Q: What does hybrid DFT (HSE06) give for Mo₂As₂P [Imm2, no. 44] (ordered, space group Imm2, 10% unlike pairs)?
A: The mean density of states in a window of roughly ±0.4 eV centred on EF is 0.207 states/eV per atom.

Task: estimate the DFT (PBEsol) result for Cu3POSe3 [Cm].
Answer: volume 18.2 Å³/atom

Task: estimate the DFT (r2SCAN) result for Y6CuAuAl4 [I4/mmm].
Answer: calculated energy band gap 0.00 eV

Task: estimate the DFT (r2SCAN) result for CsTiSe₂ [C2/c, no. 15] (-2% equibiaxial strain in (100)).
Answer: magnetization M 0.25 Bohr magnetons per atom

Task: estimate the DFT (r2SCAN) result for CoNi3Ge2 [P4mm] (+0.8% biaxial strain in the (001) plane).
Answer: mean density of states in a window of roughly ±0.2 eV centred on EF 0.654 states/eV per atom, strain energy 1.147 meV per atom and avg. in-plane stress (+ = tension) 1.972 GPa

Task: estimate the hybrid DFT (HSE06) result for RbClF [I4/mmm].
Answer: electron band mass 1.55 m0

Q: What does HSE06+D3 give for BSe [R-3m] (at 3 GPa)?
A: The calculated energy band gap is 2.34 eV.

Task: estimate the GFN1-xTB (tight binding) result for orthorhombic Bi2Se3 [Pnma] (+1.5% uniaxial strain along [010]) (remark: doubtful: it relaxed to a cell whose proportions differ from the given one's by over 8%).
Answer: volume 25.3 Å³/atom
Measurements on unstrained Bi2Se3 (Pnma) find a volume of 28.11 Å³/atom (diffraction).

Task: estimate the DFT (r2SCAN) result for CoNi₂Pd₂ [I4/mmm, no. 139].
Answer: volume 12.4 Å³/atom

Q: What does PBEsol+DMFT give for Fe₄Pt₃Ni [Pmmm, no. 47]?
A: The highest long-lived on-site d-electron moment in the paramagnetic (PM) phase is 2.660 Bohr magnetons and the maximum instantaneous local moment of a d shell is 2.864 Bohr magnetons.

Q: What does DFT (r2SCAN) give for GaAs [Cmcm]?
A: The volume is 19.6 Å³/atom.
Measurements on GaAs (F-43m) find a volume of 22.59 Å³/atom (diffraction).

Task: estimate the PET-OMAD-S (machine-learned potential) result for Hf₃Ga₃Al₂ [Pmmm, no. 47].
Answer: polycrystalline shear modulus in the Voigt-Reuss-Hill approximation 61.30 GPa, aggregate Young's modulus Y (VRH) 153.8 GPa, Poisson's ratio (Hill) 0.255, vL (polycrystal) 4.422 km/s, vt (polycrystal) 2.537 km/s and Debye characteristic temperature from elastic data 323.7 K